Calculated properties

Calculations on Sn3Si2O(PO4)6 [R-3] with r2SCAN yield a G of 47 GPa and a tensile modulus of 113 GPa.
Calculations on Mn9As3Te4 [I-4m2] (double counting: fixed, bands: r2scan, kelvin: 600) with r2SCAN+DMFT at 600 K with a fixed double counting, paramagnetic, with an assumed rate for phonons yield a DMFT-calculated specific electrical resistance at 600 K of 1106 uOhm cm and a paramagnetic DMFT Seebeck coefficient at 600 K of -11 uV/K.
With HSE06, we obtain for Bi₂MoO₆ [Aea2, orthorhombic] a volume of 14.3 Å3/atom. When Bi2MoO6 (Pca21) is measured, the volume is 13.62 Å³/atom (diffraction).
Calculations on NaZrSe2 [I41/amd] with r2SCAN yield a magnetization M of 0.00 μB/atom.
With r2SCAN, we obtain for a (010) slab of Bi₄Sc₂In₆Ga₄O₂₁ [Cm, monoclinic] a WF of 3.84 eV.
Calculations on Ti₂CO [R3̄m, rhombohedral] with r2SCAN yield a formation enthalpy of -1.96 eV per atom.
Calculations on Sr₁₈PdTi₆Ge₂O₃₆ [Fmmm, orthorhombic] with r2SCAN yield a G of 81 GPa and a tensile modulus of 202 GPa.
Calculations on Ti₃Pt₂CuO [Fd3̄m, cubic] with PBEsol yield a magnetization M of 0.00 μB/atom.
Calculations on a (111) slab of Mn₂Si [P4/nmm, tetragonal] with r2SCAN yield a surface energy per unit area of 1.61 J m-2.
With r2SCAN+rVV10, we obtain for InSbS [C2/m, monoclinic] a formation enthalpy of -0.43 eV per atom.
Calculations on Cd2B9N9 [P-1] with r2SCAN, for the best-conducting or the mean polarisation yield a lowest plasmon resonance energy (max-conductivity or avg. polarization) of 1.66 eV.
With r2SCAN, we obtain for TlAgZn₂As₂Se₄S₂ [I222, orthorhombic] a cohesive energy per atom of 2.92 eV per atom.